Calculated properties

| crystal | symmetry | system | measured | theory | remark | result |
|---|---|---|---|---|---|---|
| InAl3O6 | #148 | - | - | HSE06 | - | calculated smallest direct gap 5.315 eV |
| FeS | #186 | - | FeS (pyrrhotite-α): formation enthalpy -100 kJ/mol (298 K) | PW91 | doubtful: it includes the strain energy of another functional's geometry | energy of formation -0.26 eV per atom |
| W2Se3S | - | atomically thin sheet, biaxial in-plane strain ε = +4.8% | - | PBE | doubtful | electron affinity 4.20 eV |
| In2GaAl4As7 | #44 | - | - | PET-OMAD-S (machine-learned potential) | - | lowest optical phonon at the zone centre (negative if imaginary) 41.78 cm⁻¹ |
| YFe2 | #194 | - | YFe2 (MgCu2 type, Fd-3m): ordered moment 1.77 μB (for Fe) | LAK | - | density of states within about 0.4 eV of the Fermi level 0.664 states/eV per atom; spin polarisation near the Fermi level -50.03 %; largest spin moment on one atom 2.502 μB |
| TiSe | #194 | biaxial ε_∥ = -1.2%, (0001) plane | - | rev-vdW-DF2 | - | density of states within about 0.2 eV of the Fermi level 0.556 states/eV per atom; energy relative to the unstrained cell 2.896 meV/atom; mean in-plane stress, positive in tension -2.254 GPa |
| Ag2Cu3Cl4Br | #160 | - | - | PBEsol | - | calculated smallest direct gap 0.401 eV |
| SnVN2 | R-3m | - | - | PET-OMat-S (machine-learned potential) | without LO-TO splitting | top optical phonon 533 cm⁻¹ |
| RuIr4Co3 | #3 | - | - | PBE | - | calculated band gap 0.00 eV |
| rocksalt SnS | - | - | SnS (Pnma): shear modulus 23.1 GPa (at room temperature, from the speeds of sound, on a sintered polycrystal), Young's modulus 39.6 GPa (ultrasonic pulse echo), Poisson's ratio 0.251 (polycrystal, 97% dense, ultrasonic longitudinal and transverse speeds) | PBEsol | - | shear modulus (Hill average) 33.69 GPa; Young's modulus (Hill average) 85.63 GPa; elastic constant C11 157.2 GPa; elastic constant C12 14.78 GPa; elastic constant C44 19.35 GPa; Poisson's ratio (Hill average) 0.271 |
| BaC2 | #139 | using the CaC2 cell parameters | - | r2SCAN | - | mean distance to the nearest neighbour 1.682 Å; mean distance from the Ba site to its 10 nearest neighbours 2.763 Å |
| LiVSe2 | #166 | P = 4 GPa | - | PBEsol | - | calculated band gap 0.00 eV |
| Al3N2As | P3m1 | - | - | PBE | - | energy of formation -0.71 eV per atom |
| Pt3Se4Te2 | #164 | - | - | rev-vdW-DF2 | - | energy of formation -0.35 eV per atom |
| Pb3Si3C4Ge2 | P3m1 | -1% uniaxial strain along [1-100] | - | rev-vdW-DF2 | - | volume 17.7 Å³ per atom |
| CaTiO3 | #99 | using the PbTiO3 cell parameters | unstrained CaTiO3 (Pnma): electronic permittivity 5.7 (single crystal, infrared reflectivity fit); unstrained CaTiO3 (perovskite, Pnma): refractive index 2.34 (natural mineral), size of the birefringence 0.017 (at 589 nm) | PBE | - | mean electronic relative permittivity 5.325; long-wavelength refractive index (mean over directions) 2.308; birefringence (extraordinary less ordinary index) -0.124 |
| tetragonal BaTiO3 | P4mm | -2% uniaxial strain along [100] | unstrained BaTiO3 (perovskite, P4mm): band gap 3.3 eV (approximate) | GW (G₀W₀@PBE) | - | calculated band gap 3.43 eV |
| CdI2-type HfSe2 | - | biaxial ε_∥ = -1%, (0001) plane | unstrained HfSe2 (C6, P-3m1): a = 3.733, c = 6.146 Å; unstrained HfSe2 (P-3m1): density 7.46 g/cm³ | PBE+D3(BJ) | - | lattice constant a 3.679 Å; lattice constant c 6.089 Å; density 7.829 g/cm³; mean distance to the nearest neighbour 2.661 Å; shortest distance from Se to its first shell of neighbours 2.661 Å; longest distance from Se to its first shell of neighbours 2.661 Å |
| Fe3GaC | Pm-3m | no spin | - | r2SCAN | - | energy relative to the ferromagnetic start 316.1 meV per Fe atom |
| AlTaO4 | #65 | - | - | PBE | - | energy of formation -2.92 eV per atom |
| PtNi3Si4 | #146 | - | - | PBEsol | - | density of states within about 0.2 eV of the Fermi level 0.382 states/eV per atom |
| wurtzite SiGe | #186 | - | - | PBE0 | - | calculated smallest direct gap 1.839 eV |
| cubic perovskite PbSnO3 | - | - | PbSnO3 (Fd-3m): volume 15.39 Å³/atom (diffraction) | r2SCAN | - | volume 13.4 Å³ per atom |
| GaAlAs2 | #156 | P3m1 atomic arrangement with 33% mixed pairs | - | PBE | - | volume 23.7 Å³ per atom |
| fluorite HfO2 | - | - | a = 5.12 Å (fluorite), density 10.43 g/cm³ (cubic) | PBEsol | - | lattice constant a 5.020 Å; density 11.05 g/cm³; mean distance to the nearest neighbour 2.174 Å |
| YSc2N3 | #63 | uniaxial [010] strain of -0.75% | - | r2SCAN | - | mean electron mass 0.40 electron masses |
| CoNiCu | #156 | - | - | PBEsol | - | density of states within about 0.2 eV of the Fermi level 1.052 states/eV per atom; mean Fermi velocity 3.056 10⁵ m/s; spin polarisation near the Fermi level -66.62 %; largest spin moment on one atom 1.623 μB |
| Ge2SbScS5 | #156 | - | - | rev-vdW-DF2 | - | mean electron mass 0.77 electron masses |
| InP | - | - | bulk modulus 71 GPa (cubic) | optB88-vdW | - | bulk modulus 60 GPa |
| RbLaAu4O8 | #82 | biaxial ε_∥ = -2.4%, (001) plane | - | MACE-MPA-0 (machine-learned potential) | - | volume 14.6 Å³ per atom |
| Zn2TiSnO6 | R3 | on the lattice of Cd2TiSnO6 | - | HSE06 | - | calculated band gap 3.74 eV |
| Al3P2As | Imm2 | +1.6% biaxial strain in the (001) plane | - | LDA | without LO-TO splitting | top optical phonon 428 cm⁻¹ |